We ran HISS on the (112̄0) surface plane of BeZn₃Se₄ in R3m, no. 160 (7.8 Å thin film) and found that its calculated E_gap is 3.6 eV. When Nb2Mo5W in Immm is calculated with r²SCAN, the calculated E_gap is 0.0 eV. We ran HSE on a thin film exposing the (110) face of TaMn (approx. thickness 13 Å, Fe instead of the outermost Mn) and found that its calculated E_gap is 0.0 eV. When the (010) surface plane of LaSeO₃F in P1̄, no. 2 (13.4 Å thin film) is calculated with HSE, the calculated E_gap is 5.3 eV. We ran HSE12 on the (010) surface plane of LuH₂O₂Cl in P2₁/m, no. 11 (3.5 Å thin film) and found that its calculated E_gap is 6.4 eV. Experimentally, Rb2CuCl2Br2 (Cmce) has an optical gap of 1.88 eV (powder, called the band gap by the source). We ran HSE on Rb₂CuCl₂Br₂ in Cmce, no. 64 (remark: doubtful) and found that its calculated E_gap is 1.9 eV. We ran GGA-PBEsol on CuAgZnZrSe₄ in C2, no. 5 and found that its calculated E_gap is 0.8 eV. When Ir2ZnGa in P4/mmm is calculated with HSE, the calculated E_gap is 0.0 eV. When the (010) surface plane of Zr₂CoGe₂ in C2/m, no. 12 (7.9 Å thin film) is calculated with HSE12s, the calculated E_gap is 0.0 eV. When Ba₂Zn₂Al in C2/m, no. 12 is calculated with GGA-PBEsol, the calculated E_gap is 0.0 eV. We ran HSE12s on a (001) film of ZrTi3Nb3 (about 15 Å thick (on the ordered crystal's own axes)) and found that its calculated E_gap is 0.0 eV. When the (110) surface plane of Ra₂PbTeO₆ in Fm3̄m, no. 225 (9.2 Å thin film) is calculated with HSE, the calculated E_gap is 2.0 eV. We ran HISS on FeCo5 in Cmmm and found that its calculated E_gap is 0.0 eV. We ran HSE on FrNaLiP in Pmn2₁, no. 31 and found that its calculated E_gap is 0.9 eV. When Sr2Sb2O2Te3 in C2/m is calculated with r²SCAN, the calculated E_gap is 0.5 eV. When Au₂In in Cmc2₁, no. 36 is calculated with HSE, the calculated E_gap is 0.0 eV. We ran HSE on Ca₂Ir₂InSn₃ in Cm, no. 8 and found that its calculated E_gap is 0.0 eV. When the (001) surface plane of Ta₆Mo in I4/mmm, no. 139 (11.5 Å thin film) is calculated with r2SCAN+SOC, the calculated E_gap is 0.0 eV. We ran GW (G₀W₀@r2SCAN) on Li₁₀CuAgO₈ in C2/m, no. 12 and found that its calculated E_gap is 3.6 eV. As measured, bulk MoRh (phase not stated) has a band gap of 0 eV (a metal, no gap). We ran HISS on the (001) surface plane of B19 MoRh (4.8 Å thin film) and found that its calculated E_gap is 0.0 eV. When a two-dimensional crystal of PtV₂Se₆ in C2/m, no. 12 (layer number N = 1) is calculated with HSE06+D3(BJ), the calculated E_gap is 0.0 eV. We ran HSE on YScGa₆Al₄N₁₂ in C2, no. 5 and found that its calculated E_gap is 3.6 eV. We ran HISS on WTiO₄ in P2₁2₁2, no. 18 and found that its calculated E_gap is 0.0 eV. When the (110) surface plane of Nb₂Rh₃Zn in P4/mmm, no. 123 (6.1 Å thin film) is calculated with HISS, the calculated E_gap is 0.0 eV. When the (101̄0) surface plane of LaPdPb in P6̄2m, no. 189 (20.1 Å thin film) is calculated with HSE, the calculated E_gap is 0.0 eV. We ran HSE on Y₄Ni₂SiGe₃ in Cm, no. 8 and found that its calculated E_gap is 0.0 eV. When the (110) surface plane of Pd₃CuGa₂ in P4/mmm, no. 123 (8.8 Å thin film) is calculated with HSE, the calculated E_gap is 0.0 eV. When CaNi₄Sb₂ in I4/mcm, no. 140 is calculated with DFT-LDA, the calculated E_gap is 0.0 eV. When the (111) surface plane of L12 Pd₃Cu (11.0 Å thin film) is calculated with r²SCAN, the calculated E_gap is 0.0 eV. When the (001) surface plane of MoAl in Fd3̄m, no. 227 (7.7 Å thin film) is calculated with HSE, the calculated E_gap is 0.0 eV. When BaSbAs in P3m1, no. 156 is calculated with r2SCAN+SOC, the calculated E_gap is 0.0 eV. We ran HISS+SOC on a thin film exposing the (0001) face of calcium metal (approx. thickness 13 Å, La instead of the outermost Ca) and found that its calculated E_gap is 0.0 eV.